First-principles data

Ga<sub>2</sub>NAs (P3m1) (biaxial ε<sub>∥</sub> = -0.5%, (10-10) plane) was studied in PET-OMAD-S (machine-learned potential), where its V/N equals 16.6 A^3/atom. TeCrO6 (Pm) (constrained to the WCrO6 lattice) was studied in TPSS, where its theoretical energy gap equals 0.64 eV. Within SevenNet-l3i5 (machine-learned potential), LaScAl<sub>2</sub>O<sub>6</sub> (P4/mmm) is found to have a G<sub>VRH</sub> of 92.45 GPa, a modulus of elasticity (Hill average) of 240.1 GPa, a second-order elastic constant C<sub>11</sub> of 297.2 GPa, a second-order elastic constant C<sub>12</sub> of 168.9 GPa, a second-order elastic constant C<sub>13</sub> of 132.3 GPa and a second-order elastic constant C<sub>33</sub> of 328.3 GPa. Within PBE+D2, Na<sub>2</sub>HCl (R-3m) (biaxial ε<sub>∥</sub> = +2%, (0001) plane) is found to have a strain energy of 2.206 meV atom⁻¹ and a direction-averaged in-plane stress σ<sub>ip</sub> (positive for tension) of 0.968 GPa. Within PET-OMat-S (machine-learned potential), In2AlAs2Sb (Imm2) is found to have a G<sub>VRH</sub> of 25.90 GPa, a modulus of elasticity (Hill average) of 65.97 GPa, a Poisson's ratio (Voigt–Reuss–Hill average) of 0.273, an empirically predicted hardness H<sub>V</sub> of 3.911 GPa, a longitudinal sound speed in the polycrystalline material of 4.106 km/s and a v<sub>t</sub> (polycrystal) of 2.293 km/s. L12 PdCo<sub>3</sub> (constrained to the PdCu<sub>3</sub> lattice) was studied in WC, where its average DOS within approximately ±0.2 eV of the Fermi level equals 1.163 states/eV per atom, its mean Fermi speed equals 3.109 10⁵ m/s, its spin polarisation near the Fermi level equals -73.84 % and its largest local spin magnetic moment μ<sub>spin</sub> equals 1.817 μB. Fe<sub>3</sub>TlTe<sub>3</sub> (P6<sub>3</sub>/m) was studied in PBE, where its E<sub>form</sub> equals -0.13 eV/atom. Within GFN1-xTB (tight binding), GeSi<sub>2</sub>N<sub>4</sub> (Pm) is found to have a theoretical lowest direct bandgap of 4.178 eV. aluminum nitride (ε_[0001] = +2%, uniaxial) was studied in BLYP, where its electron effective mass equals 0.30 mₑ. CrTaS<sub>4</sub> (Cmmm) (ε_[010] = -0.75%, uniaxial) was studied in PBE, where its average DOS within approximately ±0.2 eV of the Fermi level equals 0.381 states/eV per atom, its spin polarisation near the Fermi level equals 48.76 % and its largest local spin magnetic moment μ<sub>spin</sub> equals 2.550 μB. elpasolite Cs2LiLaCl6 (Fm-3m) (at 1 GPa) was studied in PBEsol+D3(BJ), where its theoretical lowest direct bandgap equals 4.810 eV. In the lab, SnO2 (P42/mnm) shows a volume of 11.91 Å³/atom (diffraction). Within PBEsol, stannic oxide (P3<sub>2</sub>21) is found to have a V/N of 16.5 A^3/atom. Within rigid-ion Morse (force field), Sn<sub>2</sub>GeSiO<sub>8</sub> (Cmmm) is found to have a V/N of 10.4 A^3/atom. Within LDA, AgGaSSe (Pm) (biaxial ε<sub>∥</sub> = -1.5%, (010) plane) (remark: doubtful) is found to have an average DOS within approximately ±0.2 eV of the Fermi level of 0.348 states/eV per atom. Within MACE-MPA-0 (machine-learned potential), Ca3BAsO3 (P63/mmc) is found to have a V/N of 16.8 A^3/atom. Within MACE-MPA-0 (machine-learned potential), Hg<sub>3</sub>ZnSe<sub>2</sub>TeS (Pm) (biaxial ε<sub>∥</sub> = -1%, (001) plane) is found to have a strain energy of 1.236 meV atom⁻¹ and a direction-averaged in-plane stress σ<sub>ip</sub> (positive for tension) of -0.675 GPa. Within PBEsol, cesium dibromochloride (P4/mmm) is found to have a V/N of 46.0 A^3/atom. InGa<sub>3</sub>AlP<sub>5</sub> (R3m) was studied in PET-OMat-S (machine-learned potential), where its G<sub>VRH</sub> equals 43.55 GPa, its modulus of elasticity (Hill average) equals 108.9 GPa, its Poisson's ratio (Voigt–Reuss–Hill average) equals 0.250, its empirically predicted hardness H<sub>V</sub> equals 6.576 GPa, its longitudinal sound speed in the polycrystalline material equals 5.841 km/s and its v<sub>t</sub> (polycrystal) equals 3.372 km/s. In the lab, LiH (Fm-3m) shows a density of 0.769 g/cm³ (298 K) and a = 4.1 Å. Within PBE, LiH (Fm-3m) is found to have a ρ<sub>calc</sub> of 0.826 g/cc, an average nearest-neighbor distance of 1.999 Å, a unit-cell edge length a of 3.997 Å and an average distance from the H site to its 6 nearest neighbors of 1.999 Å. Pb<sub>2</sub>TeO<sub>5</sub> (C2/c) was studied in PW91 (remark: doubtful: it includes the strain energy of another functional's geometry), where its E<sub>form</sub> equals -1.15 eV/atom. Within PBEsol, CdZnSi<sub>2</sub>O<sub>6</sub> (R3) is found to have a V/N of 9.8 A^3/atom. Al<sub>2</sub>InN<sub>3</sub> (Cmc2<sub>1</sub>) (biaxial ε<sub>∥</sub> = -1.5%, (001) plane) was studied in HSE06@PBE, where its theoretical energy gap equals 3.44 eV. Within MACE-MPA-0 (machine-learned potential), Pd<sub>3</sub>Zn<sub>3</sub>As<sub>2</sub> (Pmm2) is found to have a lowest Γ-point phonon frequency excluding acoustic modes (imaginary reported as negative) of -28.38 1/cm. ZrO2 (P42/nmc) was studied in PBEsol, where its lowest Γ-point phonon frequency excluding acoustic modes (imaginary reported as negative) equals 115.1 1/cm.